Calculated properties

SevenNet-0 (machine-learned potential) predicts that TaSbSe5 (Cmcm) has a volume of 49.8 Å³ per atom.
PBE gives GeSiO4 (P63) (at 12 GPa) a volume of 14.1 Å³ per atom.
MACE-MPA-0 (machine-learned potential) gives Au2PdSn (Fm-3m) a volume of 18.6 Å³ per atom.
r²SCAN predicts that ZnAl2 (P-3m1) (-1% biaxial strain in the (0001) plane) (remark: doubtful: the k-mesh, or the interpolation on it, may be too coarse) has a volume of 15.3 Å³ per atom.
PBEsol gives CdHgZnSe3 (P3m1) a volume of 26.5 Å³ per atom.
LDA gives ScCu2 (I4/mmm) a volume of 13.7 Å³ per atom.
PBE gives BaAu4Bi2 (R-3m) (+2% biaxial strain in the (0001) plane) a volume of 28.6 Å³ per atom.
r2SCAN+D3(BJ) predicts that ordered Mg0.5Zn0.5O (Pmc21) (+2% uniaxial strain along [100]) has a volume of 11.7 Å³ per atom.
LDA predicts that ordered In0.75Ga0.25Sb (Pm) has a volume of 32.2 Å³ per atom.
MACE-MPA-0 (machine-learned potential) gives ScBa2BiO6 (P4/mmm) a volume of 15.5 Å³ per atom.
GFN1-xTB (tight binding) predicts that CuAu-ordered Ga0.5Al0.5As (P-4m2) (+3% uniaxial strain along [100]) has a volume of 23.1 Å³ per atom.
PET-MAD-S 1.6 (machine-learned potential) predicts that NbBGe2 (R3m) has a volume of 15.4 Å³ per atom.
optB88-vdW gives orthorhombic GeS (Pnma) a volume of 22.1 Å³ per atom. Experimentally, GeS (Pnma) has a volume of 20.48 Å³/atom (diffraction).
r²SCAN gives cubic strontium titanium oxide (Pm-3m) a volume of 11.9 Å³ per atom. Experiment gives it a volume of 11.91 Å³/atom (diffraction).
SevenNet-0 (machine-learned potential) predicts that Ca2PbF6 (P-3m1) has a volume of 15.2 Å³ per atom.
PBE predicts that Na5CoSO2 (P4/mmm) (-1% biaxial strain in the (001) plane) has a volume of 18.8 Å³ per atom. In the lab, unstrained Na5CoSO2 (P4/mmm) shows a volume of 18.92 Å³/atom (diffraction).
MS2 gives cubic perovskite BaNbO3 (Pm-3m) a volume of 14.0 Å³ per atom. In the lab, it shows a volume of 13.18 Å³/atom (diffraction).
PET-OMat-S+D3(BJ) (machine-learned potential) gives ZrSnS3Se (P3m1) (+0.75% uniaxial strain along [1-100]) a volume of 22.9 Å³ per atom.
GFN1-xTB (tight binding) predicts that ordered InP0.8As0.2 (Cm) has a volume of 26.9 Å³ per atom.
PET-MAD-S 1.6 (machine-learned potential) gives WTeMo2O12 (Cm) (-1% biaxial strain in the (001) plane) a volume of 13.7 Å³ per atom.
MACE-MPA-0 (machine-learned potential) predicts that SnPbGe2 (R3m) has a volume of 30.3 Å³ per atom.
CHGNet 0.3.0 (machine-learned potential) gives Ta2NbSi6 (C222) (-1.5% biaxial strain in the (001) plane) a volume of 14.5 Å³ per atom.
r²SCAN gives In2GaAsSb2 (Imm2) (+2.4% biaxial strain in the (010) plane) a volume of 31.8 Å³ per atom.
revPBE+D3 predicts that antimony(III) sulfide (Sb2S3) (R-3m) has a volume of 24.7 Å³ per atom. Experimentally, Sb2S3 (Pnma) has a volume of 24.25 Å³/atom (173 K, diffraction).